We ran DFT-PBE on PdCrO2 (C2/m) (+3% uniaxial strain along [010]) and found that its largest spin moment on one atom is 2.647 μB, its energy relative to the unstrained cell is 6.344 meV/atom and its uniaxial stress, positive in tension is 6.078 GPa. When unstrained PdCrO2 (delafossite, R-3m) is measured, the ordered moment is 2.2 μB (single crystal, for Cr, 2 K, single-crystal neutron diffraction).
We ran PET-MAD-S 1.6 (machine-learned potential) on trigonal WMoCSi (P3m1) and found that its shear modulus (Hill average) is 141.6 GPa, its Young's modulus (Hill average) is 359.8 GPa, its elastic constant C11 is 416.4 GPa, its elastic constant C12 is 135.1 GPa, its elastic constant C13 is 211.1 GPa and its elastic constant C33 is 407.9 GPa.
We ran PBE+D3(BJ) on hexagonal AlB3N4 (P-6m2) (under an applied pressure of 6 GPa) and found that its volume is 9 Å³/atom.
We ran PBE0@PBE on monoclinic K6Si2O7 (P2_1/c) and found that its computed smallest direct gap is 6.107 eV.
When trigonal GaAlCO (P3m1) is calculated with DFT (LDA) (remark: doubtful: the average over energy may be far from the value at the Fermi level itself, and can even change the other way), the density of states within about 0.2 eV of the Fermi level is 0.130 states/eV per atom.
We ran DFT-r2SCAN on zinc-blende HgTe and found that its melting point is 805.5 K. Measurements on it find a melting point of 943 K (handbook value).
We ran MACE-MPA-0 (machine-learned potential) on Pt3Zn3Sn2 (Pmm2) (+2% uniaxial strain along [100], other dimensions held) and found that its energy relative to the unstrained cell is 2.099 meV/atom and its uniaxial stress, positive in tension is 1.928 GPa.
When zinc-blende SiGe (ε_biax = -2.25% in the (001) plane) is calculated with DFT-PBEsol, the density is 4.010 g/cm³, the mean distance to the nearest neighbour is 2.385 Å, the shortest distance from Ge to its first shell of neighbours is 2.385 Å, the longest distance from Ge to its first shell of neighbours is 2.385 Å and the strain normal to the (001) plane is 1.734 %.